Calculated properties

HSE06@PBE run on SiGeN2O [P21], +2% biaxial strain in the (100) plane finished: calculated band gap Eg = 5.11 eV
DFT (PBEsol) run on orthorhombic CoNiCu₂ [Imm2], -1.5% axial strain in the [001] direction finished: maximum first-shell Ni–neighbour separation r_max = 2.520 Å, ⟨ε⊥⟩ = 0.500 %
DFT (PBE) run on rhombohedral PbHgSSe [R3m] finished: volume per atom = 33.2 Å^3/atom
DFT (LDA) run on C54 TiSi₂, under biaxial strain of +2% in the (001) plane finished: a-axis lattice constant = 4.828 Å, lattice parameter b = 8.300 Å, c lattice constant = 8.403 Å, density = 4.105 g/cm^3, average nearest-neighbor distance ⟨dNN⟩ = 2.517 Å, smallest first-neighbour distance of titanium = 2.522 Å [observed: TiSi2 (Fddd): a = 4.8, b = 8.27, c = 8.55 Å (quoted from Rosenkranz and Frommeyer, on the paper's own axes); unstrained TiSi2 (Fddd): density 4.043 g/cm³]
DFT (PBEsol) run on cubic Na₂PdF₆ [Fm3̄m] (remark: doubtful) finished: harmonic average of the effective mass of holes over crystal directions = 3.422 m_0
SevenNet-l3i5 (machine-learned potential) run on monoclinic Cd₅ZnS₅Se [P2] finished: bulk elastic modulus = 54 GPa
PET-OMat-S (machine-learned potential) run on orthorhombic Sc₂GaN₃ [Immm], +1.2% axial strain in the [100] direction finished: softest optical mode frequency at q = 0 (negative if unstable) = 85.67 1/cm
DFT (r2SCAN) run on monoclinic ordered Ge₀.₅Si₀.₅O₂ [P2] finished: volume per atom = 13.1 Å^3/atom
MACE-MPA-0+D3(BJ) (machine-learned potential) run on rhombohedral MgAl₂SnO₆ [R32] finished: volume per atom = 9.6 Å^3/atom
rSCAN run on wurtzite Si₀.₅Ge₀.₅ finished: volume per atom = 21.4 Å^3/atom
DFT (r2SCAN) run on rhombohedral SnPbS₂ [R3̄m] (remark: doubtful: it includes the strain energy of another functional's geometry) finished: ΔE relative to the P4/mmm configuration = -0.067 meV per atom
DFT (PBE) run on monoclinic In₃NPAs [Cm], +1.6% axial strain in the [001] direction finished: strain-induced change in total energy = 0.946 meV per atom, axial stress under uniaxial loading (tensile positive) = 0.856 GPa
DFT (PBE) run on ZnO [F-43m] finished: volume per atom = 12.3 Å^3/atom [observed: ZnO (P63mc): volume 11.90 Å³/atom (293 K, diffraction)]
DFT (LDA) run on ordered PbS₀.₅Se₀.₅, isolated sheet (remark: doubtful) finished: EA = 3.43 eV
DFT (PBE) run on GdFePt [Imma], +2.4% biaxial strain in the (001) plane finished: magnetization M = 3.09 μB per atom
SevenNet-0+D3(BJ) (machine-learned potential) run on orthorhombic Cu₂InAlO₄ [Imm2], under biaxial strain of +1% in the (100) plane finished: volume per atom = 12.1 Å^3/atom
DFT (PBE) run on rhombohedral PrTiO₃ [R3̄c], under biaxial strain of -1% in the (0001) plane finished: lattice strain Δd/d0 of the (0001) planes = 0.940 %
DFT (PBEsol) run on MoSeTe, isolated sheet (remark: doubtful) finished: VBM depth below vacuum = 4.26 eV
DFT (r2SCAN) run on InGaSe2, sheet, +3.2% uniaxial strain along a shortest lattice vector finished: calculated minimum direct energy gap = 1.902 eV
DFT (LDA) run on Ca2ZrPbO6 [P4/mmm] finished: density = 5.677 g/cm^3, average nearest-neighbor distance ⟨dNN⟩ = 2.209 Å, a-axis lattice constant = 5.801 Å, c lattice constant = 4.125 Å, average Ca-site bond length (12 nearest neighbors) = 2.906 Å
DFT (PBE) run on YSc4AlN6 [C2] finished: harmonic average of the effective mass of holes over crystal directions = 0.388 m_0, Hill shear modulus = 135.2 GPa, isotropic Young's modulus in the Voigt–Reuss–Hill (VRH) scheme = 328.3 GPa
DFT (r2SCAN) run on PtNiGeSi [P21/m] finished: volume per atom = 14.3 Å^3/atom
DFT (LDA) run on orthorhombic InGa₃P₂As₂ [Amm2] finished: harmonic average of the effective mass of holes over crystal directions = 0.120 m_0
MACE-MPA-0 (machine-learned potential) run on trigonal FeCoPd [P3m1] (remark: without LO-TO splitting) finished: ω_max(Γ) = 240 1/cm